MoRe₂AlSi (I4mm, No. 107) by r²SCAN => theoretical band gap 0.00 eV
LiLaTe₂ (R3̄m, No. 166) by HSE06 => theoretical band gap 1.60 eV
Sr₂(CN₂)Cl₂ (C2/m, No. 12) by HSE06 => theoretical band gap 5.46 eV
scheelite-type CaMoO₄ (I4₁/a, No. 88) by evGW0 => theoretical band gap 5.99 eV [expt.: band gap = 3.87 eV (powder, optical band gap)]
LaY (P63/mmc) by PBE => theoretical band gap 0.00 eV [expt.: LaY (phase not stated): band gap = 0 eV (a metal, no gap)]
KNi2Cu2Sn2 (R-3m) by r²SCAN => theoretical band gap 0.00 eV
Pb₅Cr₂V₂O₁₆ (C2, No. 5) by HSE06 => theoretical band gap 3.30 eV
Li2ZnF4 (P4122) by HSE06 => theoretical band gap 7.74 eV
Ba₂Ca(O₂)₃ (C2/c, No. 15) by an optimally tuned hybrid with spin-orbit coupling => theoretical band gap 5.40 eV
BiCuO2 (C2/c) by DD-r²SCANH with spin-orbit coupling => theoretical band gap 1.99 eV
LaAu3O6 (C2/m) by HSE06 => theoretical band gap 2.53 eV
KAcRh₄As₄ (C2/m, No. 12) by HSE06 => theoretical band gap 0.00 eV
YZrGe (I4/mmm, No. 139) by r²SCAN+rVV10 => theoretical band gap 0.00 eV
Li4CaCdO4 (P2/m) by DD-r²SCANH with spin-orbit coupling => theoretical band gap 5.96 eV
orthorhombic FeSe₂ by HSE06 => theoretical band gap 1.58 eV [expt.: band gap = 1.0 eV (orthorhombic)]
Sr2InN (Pm) by HSE06 => theoretical band gap 0.00 eV